With r2SCAN+D3(BJ)+SOC, we obtain for monoclinic Al2 As3 In2 Sb1 in Cm, #8 an effective mass of electrons of 0.08 m_e.

Calculations on YIn2AlN4 in Cmmm with r²SCAN yield a volume of 12.0 Å^3/atom.

Calculations on tetragonal Ag5 Zr1 in P4/mmm, #123 with rev-vdW-DF2 yield a mean density of states in a window of roughly ±0.4 eV centred on E_F of 0.511 states/eV per atom.

With HSE, we obtain for La2ScInO6 in R-3 a mass per unit volume of 6.510 g/cm3, a mean NN distance of 2.144 angstrom, a unit-cell parameter a of 5.813 angstrom, a c of 13.95 angstrom and an avg. NN distance at the Sc site (6 neighbors) of 2.087 angstrom.

Calculations on tetragonal Fe2 N1 Sc1 V1 in P4/mmm, #123 with PET-OMat-S (machine-learned potential) yield a Debye temperature from elastic constants of 442.5 K.

With r²SCAN, we obtain for InPb in P4/mmm (on the lattice of InSn) a lowest zone-centre optic mode frequency (negative when imaginary) of 29.16 1/cm.

With r²SCAN, we obtain for monoclinic Mg2 O6 Si1 Sn1 in C2/m, #12 an effective mass of electrons of 0.36 m_e.

Calculations on trigonal Hf2 S1 Se5 W1 in P3m1, #156 with HSE yield a theoretical band-gap energy of 0.00 eV.

With rev-vdW-DF2, we obtain for cubic Cu1 Ge1 Zn1 in F-43m, #216 (in the unit cell of AuZnGe) (remark: without LO-TO splitting) a maximum zone-center phonon frequency (no LO-TO splitting) of 121 1/cm.

Calculations on hexagonal MoP (uniaxially strained by +2.4% along [1-100]) with rVV10 (remark: without LO-TO splitting) yield a maximum zone-center phonon frequency (no LO-TO splitting) of 385 1/cm. In experiments on unstrained MoP (P-6m2), the highest zone-centre phonon is 409 cm⁻¹ (single crystal, Raman at room temperature).

Calculations on tetragonal La1 Nb2 O8 Sc1 in I-4, #82 with HSE yield a volume of 12.5 Å^3/atom.

Calculations on W2IrCu in I4/mmm with TPSS yield a mean density of states in a window of roughly ±0.2 eV centred on E_F of 1.067 states/eV per atom and an average Fermi velocity of 3.264 10⁵ m/s.

Calculations on NaLiSe in F-43m with GGA-PBEsol yield a formation enthalpy of -1.09 eV atom⁻¹.

With GGA-PBEsol, we obtain for Sr3BaS4 in P4/mmm an elastic tensor component C13 of 18.28 GPa, an elastic tensor component C33 of 116.8 GPa, an elastic tensor component C44 of 23.31 GPa, a Poisson's ratio (Voigt–Reuss–Hill average) of 0.244, a speed of sound (longitudinal, polycrystalline) of 4.878 km s⁻¹ and a v_t (polycrystal) of 2.838 km s⁻¹.

With PET-MAD-S 1.6 (machine-learned potential), we obtain for tetragonal Al1 Ca3 Mg2 in P4/mmm, #123 a volume of 29.6 Å^3/atom.

Calculations on trigonal Hf1 Ir2 Sc2 in P-3m1, #164 (uniaxially strained by +0.75% along [11-20]) with HSE yield a mean density of states in a window of roughly ±0.2 eV centred on E_F of 0.500 states/eV per atom, a ΔE vs. the undeformed cell of 0.511 meV atom⁻¹ and a σ (uniaxial, tension positive) of 0.956 GPa.

Calculations on rhombohedral ordered Mg₀.₂₅Zn₀.₇₅S in R3m, #160 with r²SCAN yield a lowest zone-centre optic mode frequency (negative when imaginary) of 52.81 1/cm.

Calculations on LaPtZn in P-6m2 with rev-vdW-DF2 yield an elastic tensor component C13 of 59.23 GPa, an elastic tensor component C33 of 98.29 GPa, an elastic tensor component C44 of 23.06 GPa, a Poisson's ratio (Voigt–Reuss–Hill average) of 0.418, a speed of sound (longitudinal, polycrystalline) of 3.324 km s⁻¹ and a v_t (polycrystal) of 1.249 km s⁻¹.

Calculations on rhombohedral Ge1 Mo1 O2 in R-3m, #166 with WC (remark: doubtful: it includes the strain energy of another functional's geometry) yield a formation enthalpy of -1.39 eV atom⁻¹.

With r2SCAN-L, we obtain for tetragonal Nb1 Pd4 in I4/m, #87 ((001)-plane biaxial strain: -0.5%) a mean density of states in a window of roughly ±0.2 eV centred on E_F of 0.771 states/eV per atom, a ΔE vs. the undeformed cell of 0.444 meV atom⁻¹ and an average in-plane stress (tensile positive) of -0.883 GPa.

Calculations on monoclinic Al1 O4 Sb1 in P2₁/c, #14 with GGA-PBEsol yield a formation enthalpy of -2.14 eV atom⁻¹.

With TPSSh, we obtain for tetragonal B1 Mg3 N3 in P4/mmm, #123 ((001)-plane biaxial strain: +1%) a theoretical minimum direct band gap of 1.032 eV.

Calculations on cubic Br3 Sb1 Sr3 in Pm-3m, #221 with r²SCAN yield a directionally averaged hole effective mass (harmonic mean) of 0.374 m_e.

Calculations on monoclinic Cd1 Hg1 Se1 Te3 Zn2 in Cm, #8 ((001)-plane biaxial strain: +1%) with r²SCAN yield a lowest zone-centre optic mode frequency (negative when imaginary) of 23.54 1/cm.

With WC, we obtain for CsCl-type CaPd in Pm-3m, #221 a mean density of states in a window of roughly ±0.2 eV centred on E_F of 0.399 states/eV per atom.

Calculations on cubic Cs2 O6 Te1 Ti1 in Fm-3m, #225 with GGA-PBEsol (remark: without LO-TO splitting) yield a maximum zone-center phonon frequency (no LO-TO splitting) of 625 1/cm.

With DFT-LDA, we obtain for hexagonal ordered NaSe₀.₅S₀.₅ in P6₃mc, #186 a volume of 21.8 Å^3/atom.

Calculations on orthorhombic Ga2 Mn6 Si3 Sn1 in Cmmm, #65 with GGA-PBEsol yield a mixing energy relative to Mn₂GaSi and Mn₂SnSi in the P4/mmm structure of 3.654 meV atom⁻¹, a Poisson's ratio (Voigt–Reuss–Hill average) of 0.373, a speed of sound (longitudinal, polycrystalline) of 5.430 km s⁻¹, a v_t (polycrystal) of 2.445 km s⁻¹ and a Debye temperature from elastic constants of 355.0 K.

With r²SCAN, we obtain for orthorhombic B1 Pt2 Zn1 in Imma, #74 a mass per unit volume of 13.59 g/cm3, a mean NN distance of 2.180 angstrom, a unit-cell parameter a of 5.629 angstrom, a cell length b of 7.280 angstrom, a c of 5.561 angstrom and a mean distance between the Zn site and its first-shell neighbors of 2.525 angstrom.

Calculations on cubic Cu1 Ga1 Rh2 in Fm-3m, #225 with r²SCAN yield a formation enthalpy of -0.41 eV atom⁻¹.

With r2SCAN+rVV10, we obtain for orthorhombic ordered VGe₀.₅Si₁.₅ in Amm2, #38 a formation enthalpy of -0.31 eV atom⁻¹.

With PBEsol on HSE06 bands + spin-orbit coupling, we obtain for trigonal Al1 C1 N1 Si1 in P3m1, #156 an isotropic average of the electron mobility at room temperature of 406.1 cm²/Vs, an ab-plane electron mobility μ_e at room temperature of 371.5 cm²/Vs, an electron mobility μ_e in the c direction at room temperature of 475.2 cm²/Vs, a p-type carrier mobility at room temperature (orientational average) of 80.77 cm²/Vs and a basal-plane hole mobility at room temperature of 109.9 cm²/Vs.